Computed values

compound	symmetry	system	theory	cell volume per atom [A^3/atom]	expt.
tetragonal Ta-Pd compound TaPd	P4/nmm	under biaxial strain of +1.5% in the (001) plane	HSE06 hybrid DFT	17	-
orthorhombic Ru-Cu-Al compound RuCu$_3$Al$_4$	Cmmm	-	DFT (PBEsol)	13	-
SrLiSi	P63/mmc	-	r2SCAN meta-GGA	25	-
tetragonal Sr-In compound SrIn$_2$	I4$_1$/amd	-	r2SCAN meta-GGA	32	-
cubic potassium palladium hydride (K$_2$PdH$_6$)	Fm$\bar{3}$m	-	r2SCAN+D3(BJ)-ATM	15	-
orthorhombic SrTiSi$_2$O$_7$	Cmcm	-0.75% uniaxial strain parallel to [001]	DFT (PBEsol)	12	-
Rb3TaTe2Po2	Fmm2	-	r2SCAN meta-GGA	45	-
trigonal In$_3$Al$_3$NP$_5$	P3m1	+1% uniaxial strain parallel to [1$\bar{1}$00]	r2SCAN+D4	21	-
orthorhombic tungsten sulfide (WS$_3$)	Imma	-	GFN1-xTB (tight binding)	19	-
Ti3Al	Fmmm	-	rMS-RPBEl	17	Ti3Al (P63/mmc): volume 16.72 Å³/atom (300 K, diffraction)
In2Bi2Se5	P-3m1	-1.5% biaxial strain in the (0001) plane	SevenNet-0+D3(BJ) (machine-learned potential)	26	-
LiNbOsSi	F-43m	-	DFT-LDA	13	-
rhombohedral ordered Sr$_2$PBr$_{0.5}$I$_{0.5}$	R$\bar{3}$m	-	HSE06 hybrid DFT	33	-
tetragonal ordered Sr$_{0.5}$Ca$_{0.5}$RuSi	P4mm	-	vdW-DF3-opt2	21	-
orthorhombic gallium aluminum antimonide (GaAl$_2$Sb$_3$)	Pmn2$_1$	-	r2SCAN meta-GGA	29	-
orthorhombic ordered In$_{0.25}$Al$_{0.75}$Sb	Pmm2	+0.8% uniaxial strain parallel to [100]	DFT (PBEsol)	31	-